Within GGA-PBEsol, TiPtAu2 (space group P4/mmm) (remark: without LO-TO splitting) is found to have a top zone-centre optical mode of 205 cm^-1.

Pb2Cd2S3Te (space group R3m) was studied in r²SCAN (remark: without LO-TO splitting), where its top zone-centre optical mode equals 276 cm^-1.

Within r²SCAN, 8H-SiC (space group P63mc) (remark: without LO-TO splitting) is found to have a top zone-centre optical mode of 965 cm^-1. When SiC (3C (zinc blende), F-43m) is measured, the highest zone-centre phonon is 797.5 cm⁻¹ (292 K, FTIR reflectance).

MnO (space group #186) (at the lattice parameters of CdO) was studied in GGA-PBEsol (remark: without LO-TO splitting), where its top zone-centre optical mode equals 349 cm^-1. In the lab, unstrained MnO (rock salt, paramagnetic, Fm-3m) shows a highest zone-centre phonon of 267.8 cm⁻¹ (single crystal, 300 K, inelastic neutron scattering).

NbRuMo4 (space group #156) was studied in PET-MAD-S 1.6 (machine-learned potential) (remark: without LO-TO splitting), where its top zone-centre optical mode equals 215 cm^-1.

ordered Zr0.5Ti1.5N (space group #74) was studied in GGA-PBEsol (remark: without LO-TO splitting), where its top zone-centre optical mode equals 637 cm^-1.

Within GGA-PBEsol, YAgAu2 (space group #123) (remark: without LO-TO splitting) is found to have a top zone-centre optical mode of 154 cm^-1.

Mo2GaC (space group #160) was studied in HSE (remark: without LO-TO splitting), where its top zone-centre optical mode equals 673 cm^-1.

LaLuScMg3 (space group #139) was studied in GGA-PBEsol (remark: without LO-TO splitting), where its top zone-centre optical mode equals 239 cm^-1.

Hf2TaIrO8 (space group #35) was studied in PET-OMAD-S (machine-learned potential) (remark: without LO-TO splitting), where its top zone-centre optical mode equals 784 cm^-1.

Rb2SnZn2Te4 (space group C2/m) was studied in GGA-PBEsol (remark: without LO-TO splitting), where its top zone-centre optical mode equals 193 cm^-1.

Within SevenNet-0 (machine-learned potential), Hf2CoSn3 (space group #65) (remark: without LO-TO splitting) is found to have a top zone-centre optical mode of 203 cm^-1.